[DFT (r2SCAN)] V2CoGa (Immm), +3.38% shear strain between [001] and [010]: calculated energy band gap = 0.00 eV
[BEEF-vdW] Ni3PtAg5 (Imm2), spins alternating (100) planes (remark: doubtful: a label or description may not fit the structure that was computed): magnetic moment = 0.00 μB/atom
[hybrid DFT (HSE06)] LaAg4Al3 (R-3m): calculated energy band gap = 0.00 eV
[rev-vdW-DF2] BSe (P63/mmc): density of states N(E) averaged over approximately EF ± 0.2 eV = 0.200 states/eV per atom, mean Fermi velocity ⟨vF⟩ = 10.59 10⁵ m/s, energy relative to the R-3m phase = 1146 meV/atom
[DFT (PBEsol)] Ba2PtCuSb2 (P-6m2): formation enthalpy = -0.81 eV atom⁻¹
[BLYP] Rh7Li (Fm-3m): cell volume per atom = 14.5 Å^3/atom
[AM05] fluorite-type PtSn2: density of states N(E) averaged over approximately EF ± 0.2 eV = 0.339 states/eV per atom, mean Fermi velocity ⟨vF⟩ = 8.876 10⁵ m/s
[DFT (LDA)] Mg2SeS (P-4m2), -2% [100] uniaxial strain: strain energy = 1.582 meV/atom, uniaxial stress (tension positive) = -1.063 GPa
[DFT (r2SCAN)] Sc2Ni2Se7 (Fd-3m): density of states N(E) averaged over approximately EF ± 0.4 eV = 0.379 states/eV per atom
[SCAN] Hf2CrMn (Fm-3m): density of states N(E) averaged over approximately EF ± 0.2 eV = 0.632 states/eV per atom, mean Fermi velocity ⟨vF⟩ = 3.595 10⁵ m/s, spin polarization near EF = -68.12 %, largest local spin magnetic moment μ_spin = 2.806 Bohr magnetons
[DFT (r2SCAN)] Zn4TeSSe2 (Cm), -2.4% [010] uniaxial strain: cell volume per atom = 23.0 Å^3/atom
[PET-MAD-S 1.6 (machine-learned potential)] AuVS2 (R-3m), at 5 GPa: cell volume per atom = 16.4 Å^3/atom [experiment: AuVS2 (P63/mmc) at ambient pressure: volume = 16.49 Å³/atom (diffraction)]
[MACE-MPA-0 (machine-learned potential)] RhNi3Cu4 (I4/mmm), at 5 GPa: cell volume per atom = 11.6 Å^3/atom
[PET-MAD-S 1.6 (machine-learned potential)] InGa6As5Bi2 (Imm2), +2.25% biaxial strain in the (001) plane, other dimensions held: strain energy = 9.758 meV/atom, direction-averaged in-plane stress σip (positive for tension) = 2.555 GPa
[DFT (r2SCAN)] CuAlF6 (P-3) (remark: doubtful): calculated energy band gap = 1.84 eV
[DFT (r2SCAN)] FeS (P-6m2), on the lattice of TiS (remark: doubtful): bulk modulus B0 = 95 GPa [experiment: unstrained FeS (P-62c): bulk modulus = 73 GPa (300 K, compression data)]
[PET-OMat-S (machine-learned potential)] NiCuGaAl (F-43m): formation enthalpy = -0.31 eV atom⁻¹
[DFT (r2SCAN)] Zn7S2Te5 (R3m): cell volume per atom = 25.9 Å^3/atom
[HSE06+D3] SiBr3 (R-3): calculated energy band gap = 5.34 eV
[mBEEF] LiLuCl4 (I41/a): direction-averaged hole mass mh (harmonic mean) = 1.134 mₑ
[PET-MAD-S 1.6+D3(BJ) (machine-learned potential)] AlGaNb2O8 (Cm), -0.5% [001] uniaxial strain: cell volume per atom = 12.0 Å^3/atom
[DFT (PBEsol)] CuAgAl2S3Te (Pm): cell volume per atom = 21.8 Å^3/atom
[OFR2] RuGa2 (P4/mmm): density of states N(E) averaged over approximately EF ± 0.2 eV = 0.524 states/eV per atom, mean Fermi velocity ⟨vF⟩ = 4.655 10⁵ m/s
[mBJ] LiBa4Ta3O12 (Im-3m): median ħω of optical transitions = 9.624 eV
[rev-vdW-DF2] WSe3 (Pm-3m): formation enthalpy = 0.29 eV atom⁻¹
[PET-OMAD-S (machine-learned potential)] SrBi2SnO6 (R3), biaxially strained by -2.4% in the (10-10) plane, cell otherwise fixed: strain energy = 10.98 meV/atom, direction-averaged in-plane stress σip (positive for tension) = -5.089 GPa
[DFT (PBEsol)] CdTe (R3m): cell volume per atom = 34.2 Å^3/atom [experiment: CdTe (F-43m): volume = 34.01 Å³/atom (diffraction)]
[DFT (r2SCAN)] PdNiGe2 (P21/m), -2.4% [001] uniaxial strain: density of states N(E) averaged over approximately EF ± 0.2 eV = 0.305 states/eV per atom, strain energy = 3.348 meV/atom, uniaxial stress (tension positive) = -2.942 GPa
[DFT (r2SCAN)] Pd6NiBi (P4/mmm), +2% uniaxial strain along [001]: magnetic moment = 0.26 μB/atom
[rSCAN] W3Mo2N5 (Cm), -0.5% biaxial strain in the (001) plane: calculated energy band gap = 0.00 eV
[DFT (r2SCAN)] Ni2CuAl4 (R-3m): cell volume per atom = 14.8 Å^3/atom
[DFT (LDA)] HfMnRhGe (F-43m): lowest optical phonon frequency at Γ (imaginary shown as negative) = 177.9 cm-1